Computed values

| Compound | Symmetry | experiment | Theory | Result |
|---|---|---|---|---|
| ZrNi5 | P6/mmm | - | r²SCAN | site moments (Zr) -0.08 μB |
| MgFeRh4Al2 | P4/mmm | - | r²SCAN | site moments (Fe) 3.41 μB; site moments (Rh) 0.34 μB |
| C45H27EuO6 | P1 | - | r2SCAN+rVV10 | site moments (Eu) 6.18 μB |
| NiCr15O24 | R3 | - | r2SCAN+U | site moments (Ni) 1.55 μB |
| TiBr3 | P-1 | - | r2SCAN+U+rVV10 | site moments (Ti) 0.89 μB |
| Sr2Ca2IrO6 | C2 | Sr2Ca2IrO6 (K4CdCl6-derived rhombohedral, R-3): ordered moment 0.66 μB (single crystal, for Ir, single-crystal neutron diffraction refinement) | r²SCAN | site moments (Ir) 0.46 μB |
| LiScVF6 | P42nm | - | r2SCAN+U | site moments (V) 2.27 μB |
| La2Rh3PdP4 | P-4m2 | - | r²SCAN | site moments (Pd) 0.04 μB |
| Y2NiAlO6 | P21/c | - | r2SCAN+U | site moments (Ni) 1.02 μB |
| CmCuZnP2 | P3m1 | - | r²SCAN | site moments (Cm) 6.69 μB |
| NiRh2Pt | I-4m2 | - | r²SCAN | site moments (Ni) 0.95 μB; site moments (Pt) 0.16 μB |
| MnFeSi | P-62m | - | r²SCAN | site moments (Mn) 3.16 μB; site moments (Fe) 2.02 μB |